Computed values

hybrid DFT (HSE06) run on antimony(III) telluride (Sb2Te3), ultrathin sheet finished: calculated energy gap = 1.05 eV
PW91 run on rock-salt zirconium mononitride (space group Fm-3m, cubic) finished: average volume per atom = 12.2 Å³ per atom; vs experimental value: volume = 11.99 Å³/atom (diffraction)
PET-OMAD-S (machine-learned potential) run on w-BN (space group P63mc), -1.2% uniaxial strain along [1-100] finished: strain energy E_s = 2.345 meV atom⁻¹, uniaxial stress (tension positive) = -10.54 GPa
DFT-PBEsol run on MnFePt6 (space group P4/mmm) finished: DOS within ~0.2 eV of E_F = 0.816 states/eV per atom, spin polarization P close to the Fermi level = 3.39 %, maximum spin magnetic moment on a single atom = 3.837 μ_B
DFT-PBEsol run on HfTiO4 (space group P-4m2) finished: cell parameter a = 3.469 Å, unit cell dimension c = 5.125 Å, ρ = 7.817 g/cc, average nearest-neighbor distance = 1.977 Å; vs experimental value: HfTiO4 (Pbcn): density = 7.21 g/cm³
DFT-PBEsol run on Pb2TiNbO6 (space group P4/mmm, tetragonal) finished: total magnetic moment per atom = 0.01 Bohr magnetons per atom
DFT (r2SCAN) run on MgZnSi2N4 (space group Pc), +5.4% shear strain between [010] and [001] (remark: doubtful: it includes the strain energy of another functional's geometry) finished: strain energy E_s = 11.51 meV atom⁻¹
hybrid DFT (HSE06) run on Sn3SiO8 (space group Cmmm), at 10 GPa finished: calculated smallest direct gap = 3.372 eV
MACE-MPA-0 (machine-learned potential) run on magnesium metagermanate (MgGeO3) (space group C2/m, monoclinic), (001) plane strained biaxially by -1% finished: average volume per atom = 11.2 Å³ per atom; vs experimental value: unstrained MgGeO3 (C2/c): volume = 10.88 Å³/atom (293 K, diffraction)
DFT (r2SCAN) run on SnGeSi6 (space group R3m, rhombohedral) finished: average volume per atom = 22.0 Å³ per atom
SevenNet-0+D3(BJ) (machine-learned potential) run on lanthanum niobate (LaNbO4) (space group P-4m2, tetragonal) (remark: doubtful) finished: average volume per atom = 12.3 Å³ per atom; vs experimental value: LaNbO4 (C2/c): volume = 13.85 Å³/atom (diffraction)
HSE06@PBE run on W4S3Se5 (space group P3m1), +2% biaxial strain in the (0001) plane, other dimensions held finished: calculated energy gap = 0.97 eV
MACE-MPA-0 (machine-learned potential) run on Ag2As2S3Te3 (space group Cm) (remark: without LO-TO splitting) finished: ω_max(Γ) = 355 cm^-1
DFT-PBEsol run on Tl2Ga2SbBi3 (space group Pm, monoclinic), (001) plane strained biaxially by -1.2% finished: average volume per atom = 27.5 Å³ per atom
hybrid DFT (HSE06) run on NiHgF3 (space group Pm-3m, cubic), AFM, alternating (111) planes finished: calculated energy gap = 0.00 eV
DFT-PBEsol run on hafnon (hafnium orthosilicate) finished: cell parameter a = 6.561 Å, unit cell dimension c = 5.961 Å, ρ = 7.003 g/cc, average nearest-neighbor distance = 1.710 Å; vs experimental value: a = 6.573 Å (zircon type (hafnon), synthetic), density = 7 g/cm³ (tetragonal, 298 K)